{"compound": "A15 Mo3Ga", "method": "r2SCAN+rVV10", "atomic volume [Å³ per atom]": 14.9, "experiment": "volume 15.05 Å³/atom (35 K, diffraction)"}
{"compound": "CdSb-type ZnAs", "method": "PBE", "ΔH_f [eV per atom]": -0.13}
{"compound": "L21 Fe2VSn", "method": "r²SCAN", "atomic volume [Å³ per atom]": 13.8, "experiment": "volume 13.23 Å³/atom (diffraction)"}
{"compound": "CaB4O7", "space_group": "P21/c", "method": "HSE06+D3", "ΔH_f [eV per atom]": -2.76, "experiment": "formation enthalpy -3360.3 kJ/mol (single crystal, 298 K)"}
{"compound": "Mn5Si3O12", "space_group": "Ia-3d", "method": "rVV10", "magnetization M [μB per atom]": 0.15}
{"compound": "L21 Ru2MnGa", "method": "vdW-DF-cx", "ΔH_f [eV per atom]": -0.24}
{"compound": "CsLu7S11", "space_group": "Cmce, No. 64", "method": "PBE0", "atomic volume [Å³ per atom]": 25.6, "experiment": "volume 25.13 Å³/atom (293 K, diffraction)"}
{"compound": "La2Zr2O7 pyrochlore", "method": "RPBE", "calculated smallest direct band-gap energy E_g,dir [eV]": 4.09}
{"compound": "α-MnMoO4", "method": "vdW-DF2", "calculated bandgap [eV]": 1.47}
{"compound": "3R-CuCrO2", "method": "PBE0", "remark": "without LO-TO splitting", "highest Γ-point phonon frequency [cm-1]": 717, "experiment": "highest zone-centre phonon 703 cm⁻¹ (3-layer polytype, powder, Raman)"}
{"compound": "Nb4AlC3", "space_group": "P6_3/mmc, No. 194", "method": "OFR2", "ΔH_f [eV per atom]": -0.67}
{"compound": "Na2CdGe2Se6", "space_group": "Cc", "method": "r²SCAN", "unit cell dimension a [Å]": 7.643, "lattice parameter b [Å]": 13.283, "lattice parameter c [Å]": 12.216, "β [°]": 98.58}
{"compound": "barite-type BaCrO4", "system": "on the r2SCAN structure", "method": "r2SCANh", "calculated smallest direct band-gap energy E_g,dir [eV]": 4.11, "experiment": "band gap 2.63 eV (powder, UV-visible diffuse reflectance)"}
{"compound": "1T-NiTe2", "method": "rev-vdW-DF2", "magnetization M [μB per atom]": 0.00}
{"compound": "TbMnO3", "space_group": "Pnma, No. 62", "method": "r2SCAN+rVV10", "remark": "without LO-TO splitting", "highest Γ-point phonon frequency [cm-1]": 656, "experiment": "highest zone-centre phonon 644.4 cm⁻¹ (orthorhombic perovskite, single crystal, 300 K, far-infrared reflectivity)"}
{"compound": "post-perovskite CaPtO3", "method": "revTPSS", "compression modulus [GPa]": 160}
{"compound": "1T-ZrS2", "method": "revPBE", "remark": "it relaxed far from the starting structure; of the electrons alone, at long wavelengths", "index of refraction": 2.42, "Δn": 1.27, "experiment": "refractive index 1.74 (along c)"}
{"compound": "pseudobrookite-type MgTi2O5", "method": "PBEsol, at 300 K with vibrations, on the crystal relaxed again in that", "atomic volume [Å³ per atom]": 11.4, "experiment": "volume 11.37 Å³/atom (diffraction)"}
{"compound": "Na2ZnGe2S6", "space_group": "Cc, No. 9", "method": "HSE06", "ΔH_f [eV per atom]": -0.81}
{"compound": "InPS4", "space_group": "I-4, No. 82", "system": "on the r2SCAN structure", "method": "G0W0@r2SCAN", "calculated bandgap [eV]": 3.95, "experiment": "band gap 3.44 eV"}
{"compound": "rock-salt HfN", "space_group": "Fm-3m", "method": "r²SCAN", "cohesive energy [eV per atom]": 7.52, "experiment": "cohesive energy 7.57 eV per atom (cubic, atomization energy from thermochemical data at 298 K)"}
{"compound": "PrNi5", "space_group": "P6/mmm", "method": "HSEsol", "ΔH_f [eV per atom]": -0.24, "experiment": "formation enthalpy -161 kJ/mol (298 K, uses interpolated dissolution enthalpy for Pr, aluminium solution calorimetry)"}
{"compound": "delafossite CuGaO2", "space_group": "R-3m, No. 166", "method": "rev-vdW-DF2", "remark": "without LO-TO splitting", "highest Γ-point phonon frequency [cm-1]": 690, "experiment": "highest zone-centre phonon 729 cm⁻¹ (rhombohedral delafossite, Raman spectroscopy)"}
{"compound": "Cu3CdTi4O12", "space_group": "Im-3", "method": "PBE0", "atomic volume [Å³ per atom]": 10.0, "experiment": "volume 10.09 Å³/atom (diffraction)"}